DFT results

Within DFT (r2SCAN), Ti3GeC2 (space group P63/mmc) is found to have a modulus of elasticity in shear of 137 GPa and an elastic modulus of 331 GPa. As measured, it has a shear modulus of 142 GPa and a Young's modulus of 321 GPa (300 K, resonant ultrasound spectroscopy).